DFT results

According to N12, Au3RbSi (R3m, No. 160) (+1.5% biaxial strain parallel to (11-20)) (remark: without LO-TO splitting) has a top zone-centre optical mode of 284 cm⁻¹.
At the BEEF-vdW level, PtTiNbSe6 (P3m1, No. 156) shows a V/N of 24.3 A^3/atom.
According to r2SCAN meta-GGA, CdMgTe2 (P-4m2, No. 115) (under 1.5 GPa pressure) has a lowest zone-center optical phonon frequency (negative if imaginary) of 40.84 cm⁻¹ and a phonon thermal conductivity along the c-axis at 300 K of 4.958 W/mK.
According to DFT (PBEsol), Mn2As (P4/nmm) has a V/N of 13.0 A^3/atom. Experiment gives Mn2As (P4/nmm) a volume of 14.86 Å³/atom (diffraction).
According to DFT (PBEsol), YLa2Al (P4/mmm, No. 123) has a density of 5.630 g cm⁻³, an average nearest-neighbor distance of 3.353 angstrom, a cell parameter a of 5.487 angstrom, a lattice parameter c of 3.857 angstrom and an Al-site bond length averaged over the 14 nearest neighbours of 3.576 angstrom.
At the MACE-MPA-0+D3(BJ) (machine-learned potential) level, InGaAsSb (Pmm2) (-4.5% uniaxial strain along [100]) shows a total energy per atom referenced to zero strain of 9.354 meV/atom and a uniaxial stress (+ tensile, − compressive) of -2.327 GPa.
At the optB88-vdW level, PdBaGe3 (I4mm, No. 107) shows a V/N of 22.7 A^3/atom.
At the TASK level, InTl3Fr2Cl6 (Amm2, No. 38) shows a m_h* (harmonic average over directions) of 0.839 m_0.
At the DFT (PBEsol) level, HgCdSTe (Cm, No. 8) (+3.6% shear deformation between [010] and [001]) shows a lowest zone-center optical phonon frequency (negative if imaginary) of 21.75 cm⁻¹.
According to rVV10, Sn2O3 (R-3, No. 148) (+2.4% biaxial strain parallel to (0001)) has a total energy per atom referenced to zero strain of 9.820 meV/atom and a mean biaxial stress (tension positive) of 3.740 GPa.
According to r2SCAN+D3(BJ), Na5F4Br (I4/m) has an electron band mass of 0.49 m_0.
According to rMS-RPBEl, Ga2In2PAs3 (P3m1, No. 156) has a V/N of 25.6 A^3/atom.